Task: estimate the r2SCAN+D3(BJ)-ATM result for CaSnO$_3$ (Cmcm) (-1% uniaxial strain along [100]).
Answer: mean atomic volume 12.0 Å³ per atom
When unstrained CaSnO3 (Pm-3m) is measured, the volume is 10.97 Å³/atom (diffraction).

Q: What does r2SCAN give for Li$_2$SrPbSb$_2$ (P-3m1)?
A: The mean atomic volume is 26.8 Å³ per atom.

Task: estimate the BEEF-vdW result for Ti$_4$NbMo$_3$C$_4$ (R3m).
Answer: mean atomic volume 13.0 Å³ per atom

Q: What does HSE12s+SOC give for BaPtSnGe2 (Fmm2)?
A: The mean atomic volume is 23.2 Å³ per atom.

Task: estimate the PBEsol result for Rb$_2$PtS$_2$ (Immm).
Answer: mean atomic volume 25.6 Å³ per atom
Experimentally, it has a volume of 26.33 Å³/atom (diffraction).

Task: estimate the r2SCAN result for LaPdInGa$_2$ (F222).
Answer: mean atomic volume 21.0 Å³ per atom

Task: estimate the MACE-MPA-0 (machine-learned potential) result for HfSnO$_4$ (C2/c).
Answer: mean atomic volume 11.6 Å³ per atom

Q: What does r2SCAN give for monoclinic CaC$_2$-III?
A: The mean atomic volume is 16.2 Å³ per atom.
As measured, CaC2 (P-1) has a volume of 16.32 Å³/atom (diffraction).

Task: estimate the r2SCAN result for In$_4$SSe (C2/m) (-1% biaxial strain in the (001) plane).
Answer: mean atomic volume 26.4 Å³ per atom

Q: What does r2SCAN+SOC give for LaYCu2 (Amm2)?
A: The mean atomic volume is 23.3 Å³ per atom.

Q: What does SCAN give for PtAu$_2$ (I4/mmm)?
A: The mean atomic volume is 16.3 Å³ per atom.

Task: estimate the vdW-DF-cx result for Rh$_7$In (Fm-3m).
Answer: mean atomic volume 14.3 Å³ per atom

Task: estimate the GFN1-xTB (tight binding) result for SiGe$_3$ (R3m) (-1.5% biaxial strain in the (0001) plane).
Answer: mean atomic volume 23.3 Å³ per atom

Task: estimate the PBEsol result for rock-salt SrSe.
Answer: mean atomic volume 29.9 Å³ per atom
Measurements on SrSe (Fm-3m) find a volume of 30.23 Å³/atom (diffraction).

Task: estimate the PET-MAD-S 1.6 (machine-learned potential) result for SrCaNBr (R3m).
Answer: mean atomic volume 22.5 Å³ per atom

Q: What does r2SCAN give for Pd2ZnAl (Fm-3m)?
A: The mean atomic volume is 14.0 Å³ per atom.

Task: estimate the LDA result for D019 Ti3In (P63/mmc).
Answer: mean atomic volume 16.9 Å³ per atom

Q: What does PBEsol give for SrMg$_2$PAs (Cm)?
A: The mean atomic volume is 23.6 Å³ per atom.

Q: What does r2SCAN+SOC give for PtZn3 (I4/mmm)?
A: The mean atomic volume is 13.9 Å³ per atom.

Q: What does r2SCAN+D3(BJ) give for InGa$_2$AlO$_6$ (P1)?
A: The mean atomic volume is 10.3 Å³ per atom.

Task: estimate the HSE06 result for Cu10InSn (C2/m).
Answer: mean atomic volume 13.6 Å³ per atom

Q: What does LDA give for ZrLiSi (P-6m2)?
A: The mean atomic volume is 15.4 Å³ per atom.

Task: estimate the r2SCAN result for W$_4$NiGaC$_2$ (P-6m2).
Answer: mean atomic volume 12.9 Å³ per atom

Task: estimate the PBEsol result for B$_6$AsN$_5$ (P31m).
Answer: mean atomic volume 7.0 Å³ per atom

Task: estimate the r2SCAN result for YCrF6 (R-3).
Answer: mean atomic volume 16.9 Å³ per atom

Task: estimate the HSE06 result for PdCu2 (C2/m) (at 4 GPa).
Answer: mean atomic volume 12.7 Å³ per atom

Q: What does HSE06 give for GeSi$_9$ (R3m)?
A: The mean atomic volume is 20.4 Å³ per atom.

Task: estimate the GFN1-xTB (tight binding) result for Al$_5$PAs$_4$ (I-4).
Answer: mean atomic volume 21.6 Å³ per atom

Q: What does LDA give for Ga$_2$Al$_3$P$_4$As (Imm2)?
A: The mean atomic volume is 20.4 Å³ per atom.

Task: estimate the BEEF-vdW result for InGaTeS$_2$ (Cmc2$_1$).
Answer: mean atomic volume 27.9 Å³ per atom

Task: estimate the r2SCAN result for Na$_2$BaP$_2$ (I4/mmm).
Answer: mean atomic volume 24.7 Å³ per atom

Task: estimate the r2SCAN result for MgCd2HgSe4 (Pmm2).
Answer: mean atomic volume 28.3 Å³ per atom